Computed values

Crystal & Symmetry & Case & Method & Result & measured \\
\hline
perovskite KTO & - & -1.5% biaxial strain in the (110) plane & WC & volume 12 Å³/atom & unstrained KTaO3 (Pm-3m): volume 12.69 Å³/atom (298 K, diffraction) \\
SrMoSe$_{4}$ & I4$_{1}$/a, tetragonal & - & r2SCAN & hole mass (harmonic mean over directions) 1.019 m_e & - \\
Na$_{3}$SeF & Pm$\bar{3}$m, cubic & - & GAM & energy of formation -1.6 eV/atom & - \\
BeNa$_{2}$SiSe$_{4}$ & I$\bar{4}$, tetragonal & - & r2SCAN & hole mass (harmonic mean over directions) 0.551 m_e; highest zone-centre vibration of the computed cell 485.6 cm⁻¹ & - \\